First-principles data

BEEF-vdW gives SnAu [Fm-3m] a volume of 25 Å³/atom. Experimentally, SnAu (P63/mmc) has a volume of 22.35 Å³/atom (diffraction). MS0 predicts that ZnCdMg$_{2}$S$_{4}$ [R3m] has a hole mass (harmonic mean over directions) of 0.628 m_e. MS-PBEl gives Ta2Nb2CN [P3m1] (+2% biaxial strain in the (0001) plane) a density of states within about 0.2 eV of the Fermi level of 0.384 states/eV per atom, an energy relative to the unstrained cell of 15.34 meV/atom and a mean in-plane stress, positive in tension of 9.051 GPa. HISS predicts that MnGe (manganese monogermanide) [P2$_{1}$3] has a magnetic moment of 2.0 μB/atom. When it is measured, the saturation moment per atom is 0.95 μB (B20, in a saturating field, 5 K, approximate; field-induced technical saturation above about 13 T, helimagnet, magnetization curves). HSE06 predicts that ZrLaSi [P4/nmm] (remark: doubtful: it includes the strain energy of another functional's geometry) has a formation energy of -0.7 eV/atom. r2SCAN predicts that Mg2ScPd3 [P4/mmm] (+3% uniaxial strain along [110]) has a lowest optical phonon at the zone centre (negative if imaginary) of 83.97 cm⁻¹. HSE06 gives CoCs$_{2}$Cl$_{4}$F$_{2}$ [I4/mmm] (remark: doubtful: the cell isn't fully relaxed) a formation energy of -1.6 eV/atom. PBEsol predicts that Pt$_{4}$MoW [P4/mmm] has a density of states within about 0.2 eV of the Fermi level of 0.701 states/eV per atom, a shear modulus (Hill average) of 126.3 GPa, a Young's modulus (Hill average) of 330.8 GPa, an elastic constant C11 of 527.0 GPa, an elastic constant C12 of 131.7 GPa and an elastic constant C13 of 212.6 GPa.